Computed values

PBEsol predicts that Pb2TiSnO6 in P4/mmm has a ρ of 8.776 g cm⁻³, a mean nearest-neighbour distance of 2.130 angstrom, an a-axis length of 4.011 angstrom, a unit-cell parameter c of 7.961 angstrom and an average Pb-site bond length (12 nearest neighbors) of 2.830 angstrom.
PW91 gives MoTiHf2O8 in Cm (remark: doubtful: a missing or small moment may come from starting with too little spin, or none) a formation enthalpy of -2.95 eV per atom.
GW (G0W0 from PBEsol) gives AlGa2As3 in Imm2 a calculated minimum direct band gap of 1.683 eV.
PBE gives NbTa5C6 in Pmmm (+3% (001) biaxial strain) a density of states within about 0.4 eV of the Fermi energy of 0.346 states/eV per atom, a strain-induced change in total energy of 40.19 meV atom⁻¹ and an average in-plane stress (tensile positive) of 18.03 GPa.
r2SCAN+rVV10 gives a 2D form of MoNbS3Se (-1.5% uniaxial strain along the shortest lattice vector) (remark: doubtful) a work function of 6.14 eV.
SevenNet-0 (machine-learned potential) gives ordered Ga0.5Al0.5N in Cm a formation enthalpy of -0.99 eV per atom.
HSE06 predicts that LaLuO3 in P3m1 has a calculated minimum direct band gap of 5.936 eV. In experiments on LaLuO3 (perovskite, Pnma), the optical gap is 5.6 eV.
Tersoff (force field) predicts that Si7C in P-43m (+3.6% shear strain between [110] and [001]) has a strain-induced change in total energy of 5.367 meV atom⁻¹ and a tangential stress of 2.777 GPa.
MACE-MPA-0 (machine-learned potential) gives AlIn2As2Sb in P3m1 (-2.4% biaxial (0001) strain at constant perpendicular cell length) a lowest zone-center optical phonon frequency (negative if imaginary) of 28.18 cm⁻¹.
SevenNet-l3i5 (machine-learned potential) gives BiGaInF in P6_3mc (remark: doubtful: it includes the strain energy of another functional's geometry) a formation enthalpy of -0.54 eV per atom.
PBEsol predicts that NbScS4 in I-4m2 (under an applied pressure of 3 GPa) has an atomic volume of 19.9 Å3/atom.
PET-OMat-S (machine-learned potential) gives TaScO4 in I4_1md a G_Hill of 90.67 GPa, a Young's modulus (Voigt–Reuss–Hill average) of 235.1 GPa, an elastic stiffness constant C11 of 404.6 GPa, an elastic stiffness constant C12 of 19.45 GPa, an elastic stiffness constant C13 of 124.9 GPa and an elastic stiffness constant C33 of 402.0 GPa.
PBE predicts that K5PS4Cl2 in Amm2 has a G_Hill of 6.40 GPa, a Young's modulus (Voigt–Reuss–Hill average) of 16.47 GPa, an isotropic Poisson ratio (VRH) of 0.287, a polycrystalline longitudinal elastic wave velocity v_l of 3.418 km/s and a S-wave velocity of the polycrystalline material of 1.869 km/s.
PBEsol predicts that Sc2YLaO6 in I-42m has a formation enthalpy of -3.51 eV per atom.
PBE gives WGeSi in Cmcm (+1% (010) biaxial strain) a strain-induced change in total energy of 3.509 meV atom⁻¹ and an average in-plane stress (tensile positive) of 4.279 GPa.
PBEsol gives Zn4SnSeTe4 in Cm a formation enthalpy of -0.29 eV per atom.
GFN1-xTB (tight binding) predicts that willemite-II Si3N4 has a calculated E_gap of 4.60 eV. Experimentally, Si3N4 (amorphous) has a band gap of 5.0 eV (approximate value).
optB86b-vdW predicts that TlGaBi2 in P4/mmm (+2% biaxial strain in the (001) plane) has a calculated E_gap of 0.00 eV.
GFN1-xTB (tight binding) gives MoW3S6Se2 in Imm2 an atomic volume of 17.6 Å3/atom.
PBEsol gives MnTe in Fm-3m (AFM, alternating (001) planes) an atomic volume of 22.2 Å3/atom. In the lab, MnTe (P63/mmc) shows a volume of 24.89 Å³/atom (diffraction).
PBEsol gives ordered W0.75Mo0.25O3 in I4mm (under uniaxial strain of -0.8% in the [110] direction) (remark: doubtful) an electron band mass of 0.23 m_0.
PBEsol gives MoTaN in P4/nmm (-2.25% (110) biaxial strain) a calculated E_gap of 0.00 eV.
PET-MAD-S 1.6 (machine-learned potential) gives Ca3BN2Br3 in R32 a G_Hill of 12.56 GPa, a Young's modulus (Voigt–Reuss–Hill average) of 31.30 GPa, an elastic stiffness constant C11 of 42.35 GPa, an elastic stiffness constant C12 of 11.82 GPa, an elastic stiffness constant C13 of 11.50 GPa and an elastic stiffness constant C33 of 31.98 GPa.
r2SCAN gives Ru2B3 in P6_3/mmc (+2% (10-10) biaxial strain) a calculated E_gap of 0.00 eV.